Calculated properties

- HfAuGe (space group I4/mmm): PBEsol mean density of states in a window of roughly ±0.2 eV centred on E$_F$ 0.270 states/eV per atom
- Hf$_2$Sn$_2$PtTe$_{10}$ (space group P3m1): LDA volume per atom 28.2 A^3/atom
- NaYF$_4$ (space group R$\bar{3}$m): PBEsol crystal density 3.763 g/cc, ⟨d$_{NN}$⟩ 2.249 Å, cell length a 3.895 Å, unit-cell parameter c 18.93 Å, average nearest-neighbor distance at the 8-coordinate Y site 2.265 Å; vs expt.: NaYF4 (β, fluorite structure, Fm-3m): density = 3.87 g/cm³ (298 K)
- Al$_5$InAs$_6$ (space group Cm): PBEsol crystal density 4.083 g/cc, ⟨d$_{NN}$⟩ 2.467 Å, cell length a 7.035 Å, unit-cell parameter c 7.036 Å, conventional-cell β 109.5 °, average nearest-neighbor distance at the 4-coordinate Al site 2.464 Å
- ordered In$_{0.25}$Ga$_{0.75}$Te$_{0.375}$Se$_{0.625}$ (space group P3m1), under 1 GPa pressure: SevenNet-l3i5+D3(BJ) (machine-learned potential) volume per atom 27.2 A^3/atom
- ordered Hf$_{0.5}$Ti$_{0.5}$N (space group Pmmn): r²SCAN ΔE$_f$ -1.82 eV atom⁻¹
- Mo$_2$PtNiSi$_4$ (space group Pm): revPBE (remark: doubtful: it includes the strain energy of another functional's geometry) ΔE$_f$ -0.35 eV atom⁻¹
- ordered In$_{0.25}$Ga$_{0.75}$ (space group P6$_3$/mmc): PBE (remark: doubtful) mean density of states in a window of roughly ±0.2 eV centred on E$_F$ 0.368 states/eV per atom
- Ag2In2Sn (space group Cm), +2% biaxial strain in the (100) plane, other dimensions held: PBEsol ⟨d$_{NN}$⟩ 3.002 Å, shortest center-to-vertex distance in the In coordination polyhedron 2.967 Å, maximum distance from In to its first-shell neighbors 3.552 Å
- ordered Sr$_{0.5}$Ba$_{0.5}$Hf$_{0.5}$Ti$_{0.5}$O$_3$ (space group P4/mmm): PBEsol electron effective mass m* 0.64 m0
- ReO3-type WO$_3$, +2% biaxial strain in (110), no Poisson relaxation: GW (G0W0@LDA) calculated minimum direct band gap 2.150 eV; vs expt.: unstrained WO3 (P21/c): smallest direct gap = 3.5 eV (direct optical gap, photoelectrochemical)
- SnGeO$_3$ (space group C2/m), +0.75% (001) biaxial strain: vdW-DF-cx calculated bandgap energy 0.63 eV
- CrMn$_2$Se$_3$ (space group C2/m): PBEsol mean density of states in a window of roughly ±0.4 eV centred on E$_F$ 0.501 states/eV per atom, spin polarization around the Fermi energy -46.10 %, maximum site-projected spin moment 3.675 Bohr magnetons
- PbTiO3 (space group P4/mbm): HSE06 calculated minimum direct band gap 2.781 eV
- PbSnF$_2$Cl$_2$ (space group P4mm): LDA ΔE$_f$ -1.92 eV atom⁻¹
- ZnSe, -1.5% (001) biaxial strain: PBE (remark: without LO-TO splitting) maximum zone-center phonon frequency (no LO-TO splitting) 212 1/cm; vs expt.: unstrained ZnSe (zinc blende, F-43m): highest zone-centre phonon = 205 cm⁻¹ (powder, 300 K, Raman scattering)
- Al2Cu (space group C2/m), +1% biaxial strain in the (001) plane: PBEsol mean density of states in a window of roughly ±0.2 eV centred on E$_F$ 0.276 states/eV per atom
- ZnSc$_2$O$_4$ (space group Fd$\bar{3}$m): PBE calculated minimum direct band gap 3.085 eV
- TlGaS2 (space group P3m1): PBE+D3(BJ) (remark: doubtful: the gap is so narrow that the bands may be inverted) electron effective mass m* 0.08 m0
- TlBi (space group R$\bar{3}$m): PBEsol+D3 (remark: doubtful) average electron speed at the Fermi level 10.26 10⁵ m/s
- Co$_2$B (space group I4/mcm): r²SCAN magnetization M 0.89 Bohr magnetons per atom; vs expt.: saturation moment per atom = 0.507 μB (Al2Cu type, bulk magnetic measurements)
- ZrHfSiO6 (space group P2), +4.5% uniaxial strain along [010]: r2SCAN0 calculated minimum direct band gap 7.238 eV
- Mg$_3$Pd$_3$As$_4$ (space group P$\bar{4}$3m), [111] axis strained by +1.6%, remaining dimensions unchanged: MACE-MPA-0 (machine-learned potential) E(ε) − E(0) 0.812 meV per atom, σ$_{uniaxial}$ (tensile > 0) 0.746 GPa
- ordered In$_{0.5}$Ga$_{0.5}$P (space group P3m1), P3m1 site ordering, fraction of unlike pairs = 25%: revPBE+D3(BJ) calculated bandgap energy 0.84 eV; vs expt.: In0.5Ga0.5P (phase not stated): band gap = 1.8 eV
- MgCoNi$_2$C (space group P4/mmm), [100], [001] shear strain component = +3%: r²SCAN N(E$_F$) 0.639 states/eV per atom, E(ε) − E(0) 2.524 meV per atom, σ$_{shear}$ 2.432 GPa
- BiSbSe$_3$, 2D slab, strained +1% along both in-plane axes: SCAN EA 5.23 eV
- CdTeMoO$_6$ (space group P$\bar{4}$2$_1$m): PBE+D3(BJ) cell length a 5.297 Å, unit-cell parameter c 9.077 Å, crystal density 5.632 g/cc, ⟨d$_{NN}$⟩ 1.878 Å, shortest center-to-vertex distance in the Te coordination polyhedron 1.914 Å, maximum distance from Te to its first-shell neighbors 2.160 Å; vs expt.: a = 5.284, c = 9.059 Å (powder X-ray diffraction), density = 5.59 g/cm³ (tetragonal, directly measured density)
- ordered Ga$_{0.5}$Al$_{0.5}$ (space group C2/m), +3% (001) biaxial strain: LDA average electron speed at the Fermi level 12.96 10⁵ m/s
- monteponite (CdO): LDA shear modulus (VRH average) 52.57 GPa, polycrystalline Young's modulus (Hill) 142.4 GPa, C11 244.7 GPa, C12 122.8 GPa, C44 47.60 GPa, Hill-averaged Poisson ratio 0.355
- GaP: PBE ΔE (vs. Pa$\bar{3}$ phase) -164.0 meV per atom
- NbW$_3$S$_8$ (space group P$\bar{6}$m2), -2.4% (0001) biaxial strain: GFN1-xTB (tight binding) volume per atom 16.3 A^3/atom
- ordered PtGe$_{0.5}$Si$_{0.5}$ (space group Pmc2$_1$): PBEsol mean density of states in a window of roughly ±0.2 eV centred on E$_F$ 0.248 states/eV per atom